Compound, Space group, System, Method, Result, experiment
ZnCd3S2Se2, "Pm, monoclinic", +1.2% isotropic strain within the (001) plane, PBEsol, lattice constant a 7.241 Å; lattice constant b 4.178 Å; lattice constant c 7.128 Å; density 5.120 g/cm³; mean distance to the nearest neighbour 2.466 Å; shortest distance from S to its first shell of neighbours 2.351 Å, -
europium aluminum sulfide EuAl2S4, "Cccm, orthorhombic", -, PBE+U, lattice constant a 5.965 Å; lattice constant b 10.55 Å; lattice constant c 10.59 Å, -
PtNiAl2, P21, +1.6% biaxial strain in the (010) plane, PBEsol, lattice constant a 4.802 Å; lattice constant b 4.702 Å; lattice constant c 4.807 Å; density 9.416 g/cm³; mean distance to the nearest neighbour 2.473 Å; shortest distance from Pt to its first shell of neighbours 2.503 Å, -
scandium vanadium gallium germanide ScV6GaGe5, "P-6m2, hexagonal", -, PBE, lattice constant a 5.183 Å; lattice constant c 8.608 Å, -
SiGe, "P3m1, trigonal", -, PBEsol, lattice constant a 3.919 Å; lattice constant c 9.598 Å; density 3.929 g/cm³; mean distance to the nearest neighbour 2.391 Å; shortest distance from Si to another atom 2.383 Å, -
Heusler InCo2Fe, "Fm-3m, cubic", under uniaxial strain of +1% in the [111] direction, PBEsol, lattice constant a 5.891 Å; density 9.373 g/cm³; mean distance to the nearest neighbour 2.542 Å; shortest distance from In to its first shell of neighbours 2.547 Å; longest distance from In to its first shell of neighbours 2.562 Å; mean transverse strain -0.278 %, unstrained InCo2Fe (Fm-3m): a = 5.716 Å (diffraction)
palladium nickel germanide PdNiGe, "P4/nmm, tetragonal", -, PBE, lattice constant a 3.640 Å; lattice constant c 6.301 Å; density 9.458 g/cm³; mean distance to the nearest neighbour 2.421 Å, "a = 3.595, c = 6.272 Å (PbFCl type, X-ray diffraction), density 9.74 g/cm³ (PbFCl type, X-ray density, X-ray diffraction)"
GeSe, -, two-dimensional crystal, PBEsol, lattice constant a 3.944 Å; lattice constant b 4.067 Å; mean distance to the nearest neighbour 2.501 Å; height between the outermost atoms 2.636 Å; shortest distance from Se to its first shell of neighbours 2.501 Å; longest distance from Se to its first shell of neighbours 2.665 Å, -